First-principles data

According to GFN1-xTB (tight binding), GeSi5N8 [I-4, #82] (under biaxial strain of +2.25% in the (100) plane) has a computed direct band gap of 3.492 eV.
According to LAK, CaH12O6Cl2 [P321, #150] has a computed direct band gap of 5.597 eV.
At the PBE+D3(BJ) level, Ruddlesden–Popper LiLaTiO4 (under biaxial strain of -2.25% in the (001) plane, other dimensions fixed) shows a computed direct band gap of 2.659 eV.
According to RPBE, Sr2TiN2Cl2 [I4/mmm, #139] has a computed direct band gap of 0.453 eV.
As measured, CdF2 (Fm-3m) has a smallest direct gap of 8.4 eV. According to MS2, fluorite cadmium difluoride has a computed direct band gap of 3.787 eV.
As measured, unstrained C (Fd-3m) has a smallest direct gap of 7.3 eV (ultraviolet reflectance with Kramers-Kronig analysis). At the PBE0@PBE level, diamond (carbon) (uniaxial strain ∥ [110]: -1.5%) shows a computed direct band gap of 7.327 eV.
According to HSE06@PBE, InGa3Al2Sb6 [Cm] (-0.8% uniaxial strain along [010]) has a computed direct band gap of 0.831 eV.
When unstrained InGaP2 (CuPt-ordered, R3m) is measured, the band gap is 1.8 eV (298 K, approximate, spontaneously ordered sample). According to HSE06@PBE, CuPt-ordered InGaP2 (uniaxial strain ∥ [0001]: +0.5%) has a computed direct band gap of 1.437 eV.
At the HSE06 hybrid DFT level, 2H-copper(I) aluminate [P63/mmc, #194] (under biaxial strain of +2% in the (0001) plane) shows a computed direct band gap of 4.018 eV.
At the LDA+U level, a 2D sheet of CdZnI4 shows a computed direct band gap of 2.106 eV.
At the HSE06 hybrid DFT level, MgCdTe2 [R3m, #160] (under biaxial strain of -0.75% in the (0001) plane) shows a computed direct band gap of 2.198 eV.
Experimentally, AlP (F-43m) has a smallest direct gap of 3.6 eV (298 K, at zone centre). According to GGA-PBE, B3 aluminum monophosphide has a computed direct band gap of 3.275 eV.
According to HSE06 hybrid DFT, Zr2TiSiO8 [Cmmm] (-3% uniaxial strain along [100]) has a computed direct band gap of 3.339 eV.
Experiment gives AlAs (cubic, F-43m) a smallest direct gap of 2.95 eV. According to GGA-PBEsol, WZ aluminium arsenide has a computed direct band gap of 1.685 eV.
At the HSE06 hybrid DFT level, ZrPtSi [F-43m, #216] shows a computed direct band gap of 2.488 eV.
According to r2SCAN0, Mg3Al2N4 [C2/c, #15] (uniaxial strain ∥ [100]: +2.4%) has a computed direct band gap of 5.206 eV.
At the HSE06@PBE level, Pt4S7Te [R3m] shows a computed direct band gap of 1.507 eV.
Experiment gives CdSnO3 (Pnma) an optical gap of 3.0 eV (at an unstated temperature). According to HSE06@PBE, CdSnO3 [C2/m] has a computed direct band gap of 2.349 eV.
According to HSEsol, PbMgFeH6 [F-43m, #216] has a computed direct band gap of 2.480 eV.
In experiments on TiO2 (I41/amd), the smallest direct gap is 3.5 eV (anatase). At the HSE03 level, anatase titanium(IV) oxide [I41/amd, #141] shows a computed direct band gap of 3.649 eV.
At the PBE0@PBE level, a 2D sheet of BiSbSe3 (biaxial in-plane strain ε = +1.2%) shows a computed direct band gap of 1.821 eV.
At the RPBE level, a sheet of HfSeTe (remark: doubtful: the gap is so narrow that the bands may be crossed or inverted) shows a computed direct band gap of 0.871 eV.
According to HSE06 hybrid DFT, SnSi5Ge6 [P3m1, #156] has a computed direct band gap of 0.342 eV.
At the HSE06@PBE level, Ba4ICl7 [Pm] shows a computed direct band gap of 5.191 eV.
According to HSE06 hybrid DFT, a 2D sheet of W2Se3S has a computed direct band gap of 2.253 eV.
At the revPBE level, B2CS [R3m] (-1.2% biaxial strain in the (11-20) plane) shows a computed direct band gap of 2.859 eV.
At the GGA-PBEsol level, Na2Zn2O3 [P43212, #96] shows a computed direct band gap of 1.260 eV.
According to PBE0@PBE, Ge3Si5 [Cmm2, #35] (uniaxial strain ∥ [010]: +1.6%) has a computed direct band gap of 1.502 eV.
At the HSE06@PBE level, a 2D sheet of GST-124 (GeSb2Te4) (lattice fixed to that of SnSb2Te4) shows a computed direct band gap of 1.169 eV.
According to HSE06 hybrid DFT, ScCu2GaO4 [P-3m1, #164] (under biaxial strain of +3% in the (0001) plane, other dimensions fixed) has a computed direct band gap of 2.965 eV.
At the r2SCAN meta-GGA level, GeSSe [Cc, #9] (uniaxial strain ∥ [001]: -1%) shows a computed direct band gap of 2.434 eV.
According to rSCAN, Al4PAs2Sb [Pmm2, #25] has a computed direct band gap of 1.065 eV.